When NiPtF6 [#148] is calculated with HSE06, the computed band gap is 4.30 eV.
We ran r2SCAN on Li4LaP2 [#166] and found that its computed band gap is 0.00 eV.
When Sc2SnTe4 [#62] is calculated with HSE06, the computed band gap is 1.08 eV.
When delafossite copper aluminum dioxide [#166] is calculated with an optimally tuned hybrid with spin-orbit coupling, the computed band gap is 4.03 eV.
We ran HSE06 on Ag2GaAlSe4 [#82] and found that its computed band gap is 1.88 eV.
We ran HSE06 on TlSbCl4 [#14] and found that its computed band gap is 4.02 eV.
When HfTa2Se6 [#12] is calculated with r2SCAN+rVV10, the computed band gap is 0.00 eV.
When GdNi9In2 [#127] is calculated with r2SCAN, the computed band gap is 0.00 eV.
Experiment gives MgSnO3 (phase not stated) an optical gap of 3.38 eV (film, direct allowed, spray-deposited from 1:1 Mg:Sn solution, annealed at 500 C, Tauc plot). We ran G0W0 with spin-orbit coupling on LiNbO3-type magnesium metastannate and found that its computed band gap is 4.87 eV.
We ran HSE06 on CuZn18W17N36 [#156] and found that its computed band gap is 0.26 eV.
Experimentally, BaCrO4 (Pnma) has an optical gap of 2.63 eV (at an unstated temperature). We ran HSE06 on hashemite (barium chromate(VI)) and found that its computed band gap is 4.39 eV.
When Ag2HgSiTeS3 [#8] is calculated with DD-r2SCANH with spin-orbit coupling, the computed band gap is 1.24 eV.
We ran HSE06 on pyrite-type PtP2 [Pa-3] and found that its computed band gap is 1.69 eV.
We ran HSE06 on TmCuSb2 [#129] (remark: 4f levels left out) and found that its computed band gap is 0.00 eV.
We ran HSE06+D3 on Nd2TeS2 [#164] (remark: 4f levels left out) and found that its computed band gap is 2.33 eV.
We ran HSE06 on NaMnCl4 [C2/c] and found that its computed band gap is 2.62 eV.
We ran HSE06 with spin-orbit coupling on orthorhombic indium orthovanadate and found that its computed band gap is 4.71 eV.
When HgMnAl4Se8 [#81] is calculated with HSE06, the computed band gap is 2.62 eV.
When OF2 (oxygen difluoride) [#62] is calculated with HSE06, the computed band gap is 5.54 eV.
When CoPt15Se16 [Fmmm] is calculated with HSE06, the computed band gap is 0.85 eV.
When NaFeN [P63mc] is calculated with HSE06, the computed band gap is 2.45 eV.
We ran HSEsol on K7TlCa8Bi8Cl48 [#147] and found that its computed band gap is 5.01 eV.
When Cu2SiSe3 [#9] is calculated with HSE06, the computed band gap is 1.45 eV.
When Ga7Te10 [#155] is calculated with HSE06, the computed band gap is 1.61 eV.
When Cr15Ta16WO88 [#160] is calculated with r2SCAN+rVV10, the computed band gap is 2.20 eV.
When SbAs3Se6 [#4] is calculated with DD-RSH-CAM with spin-orbit coupling, the computed band gap is 1.98 eV.
We ran HSE06+D3 on HgCdSeS [R3m] and found that its computed band gap is 0.74 eV.
When Ca16TiSn15O48 [#2] is calculated with r2SCANh, the computed band gap is 4.32 eV.
When Ni4TiGeO8 [F-43m] is calculated with r2SCAN+U+rVV10, the computed band gap is 3.12 eV.
When SrInI3 [#63] is calculated with HSE06, the computed band gap is 3.50 eV.
We ran r2SCAN on Th2MgGa2 [#127] and found that its computed band gap is 0.00 eV.
When ErNiIn [#189] is calculated with PBEsol (remark: 4f levels left out), the computed band gap is 0.00 eV.